Calculated properties

We ran SevenNet-l3i5 (machine-learned potential) on WPt2Ni [No. 139] (remark: without LO-TO splitting) and found that its highest optical phonon frequency at Γ is 229 1/cm.

When ZrMoSe3Te [P3m1] is calculated with rVV10, the cell volume per atom is 24.6 Å^3/atom.

When Mg8Cu2AlZn [P422] (-0.5% uniaxial strain along [001]) is calculated with DFT-PBEsol, the cell volume per atom is 18.8 Å^3/atom.

We ran HISS on TiZrIn [No. 107] and found that its cell volume per atom is 20.4 Å^3/atom.

We ran DFT-PBEsol on BiSbV2O8 [No. 3] and found that its ΔHf is -1.95 eV/atom.

We ran optB88-vdW on SnZnS2 [No. 186] and found that its average electron effective mass is 0.33 m_0.

We ran DFT-PBEsol on SnTiSi2O7 [No. 5] and found that its ΔHf is -2.58 eV/atom.

When Ca2Pd4SiGeSb2 [No. 38] is calculated with DFT-r2SCAN, the lowest Γ-point phonon frequency excluding acoustic modes (imaginary reported as negative) is 45.65 1/cm.

When Cu2CdSiSe3Te [No. 8] is calculated with DFT-PBEsol, the average electron effective mass is 0.05 m_0.

When wurtzite BN is calculated with HISS, the cell volume per atom is 5.8 Å^3/atom. Measurements on BN (F-43m) find a volume of 5.91 Å³/atom (diffraction).

We ran DFT-HSE06 on ScZrW4 [No. 216] ((111) biaxial strain, ε = -0.75%) and found that its cell volume per atom is 18.1 Å^3/atom.

When Ba2Al7Sn [No. 115] is calculated with PET-OMat-S (machine-learned potential) (remark: without LO-TO splitting), the highest optical phonon frequency at Γ is 321 1/cm.

We ran DFT-PBEsol on TiTa2V3N6 [No. 156] (in the TiTa2Nb3N6 lattice) and found that its net magnetic moment μ is 0.05 μB per atom.

When Ge3Si2C [P3m1] is calculated with HISS, the D(E) averaged from about 0.2 eV below to about 0.2 eV above EF is 0.019 states/eV per atom, the Hill-averaged shear modulus GH is 77.02 GPa, the Young's modulus E in the Hill approximation is 186.4 GPa, the stiffness matrix element C11 is 205.2 GPa, the stiffness matrix element C12 is 53.84 GPa and the stiffness matrix element C13 is 46.52 GPa.

We ran OFR2 on La2PtSi3 [No. 5] and found that its cell volume per atom is 21.4 Å^3/atom.

When KSnSe2S [No. 2] is calculated with DFT (LDA), the ΔHf is -0.66 eV/atom.